Computed values

formula; space group; case; experiment; method; remark; result
CoRuPd; R-3m; -; -; r²SCAN; -; "density 11.12 g cm⁻³; signed distance to the hull of all other phases (positive above) 111 meV per atom; cohesive energy of the solid 4.94 eV per atom; DOS(EF) 0.97 per eV per atom"
InAlS2; C2/c; -; -; r2SCAN+rVV10; -; "density 3.48 g cm⁻³; signed distance to the hull of all other phases (positive above) 80 meV per atom; cohesive energy of the solid 4.07 eV per atom"
CaAl2SiO6; P21/c; -; -; r²SCAN; -; calculated band gap Eg 5.74 eV
Na3 O6 Sr2 Ta1; C2/m; (10-1) surface; -; r²SCAN; -; specific surface energy 0.68 J/m2
Hg2 Mg3 Se5; I-4m2; -; -; HSE; -; "calculated direct band gap 1.45 eV; calculated band gap in the presence of spin-orbit coupling 1.34 eV"
Ca1 Sn1 Te2; P-3m1; (0001) surface, another cut; -; r2SCAN+rVV10; may be polar; specific surface energy 1.32 J/m2
Cd4 S3 Se1; Pmn2_1; Cl_S; -; a hydrogen-like model (on r2SCAN's band mass); a hydrogen-like estimate; "dopant donor ionization energy EC − ED 0.03 eV; deepest defect energy level (above the VBM or below the CBM, whichever is closer) 0.03 eV"
sodium orthovanadate; P-1; (100) surface; -; r²SCAN; -; specific surface energy 0.44 J/m2
Ga5 In7 S18; Cm; -; -; r2SCAN+rVV10; -; calculated band gap Eg 2.14 eV
As1 Mg6 N2 Sb1; Pmma; -; -; r2SCAN+rVV10; -; "density 3.96 g cm⁻³; signed distance to the hull of all other phases (positive above) 5 meV per atom; cohesive energy of the solid 3.48 eV per atom"
P1 Si1 Ti1; P4/nmm; -; -; r²SCAN; -; net magnetic moment μ 0.00 Bohr magnetons per atom
Ag1 C1 O3; Cmcm; -; -; r²SCAN; -; "density 4.08 g cm⁻³; signed distance to the hull of all other phases (positive above) 32 meV per atom; cohesive energy of the solid 4.67 eV per atom"
Ba4 Bi3 K1 Sr3 Te3; P2_1/m; V_Te^0, Te-rich; -; r2SCAN+rVV10; -; defect formation enthalpy ΔHf 4.18 eV
Cu1 N1 Ta2; P6_3/mmc; -; -; r²SCAN; -; formation energy -0.46 eV per atom
B7 F64 Fe1 Sb8; Pm; anion: F; -; r2SCAN+rVV10; -; energy change on hydrolysis to give HF -0.10 eV per H₂O
Cu1 S2 Tb1; P2_1/c; (102) surface; -; r2SCAN+rVV10; -; specific surface energy 0.71 J/m2
Mo3 O22 V4 W1; Cc; -; -; r²SCAN; -; cell volume per atom 13.1 Å³/atom
Ni4 O8 Sr1; R-3m; -; -; r2SCAN+U; -; net magnetic moment μ 0.00 Bohr magnetons per atom
Ac1 Cs1 O6 Ti2; Pm-3m; (210) surface; -; r2SCAN+rVV10; -; specific surface energy 1.04 J/m2
tungsten diboride; Pmmn; -; WB2 (P63/mmc): bulk modulus = 349 GPa (powder, ultrasonic); r²SCAN; -; bulk modulus K 321 GPa
Mg1 O4 Ti1 V1; P4_122; -; -; r2SCAN+U; -; "shear elastic modulus 63 GPa; Young's modulus of elasticity 167 GPa"
monoclinic tungsten dioxide; -; (21-4) surface; -; r2SCAN+U; -; specific surface energy 1.65 J/m2
Ni15 Sc6 Si7; R3m; temperature: 1000; -; PET-OMat, by classical dynamics at 300 K; -; linear thermal expansion coefficient at 300 K from molecular dynamics with a universal interatomic potential 13.0 10⁻⁶/K
K1 O6 Rh3; P-6m2; -; -; r²SCAN; the magnetic order is undecided; net magnetic moment μ 0.08 Bohr magnetons per atom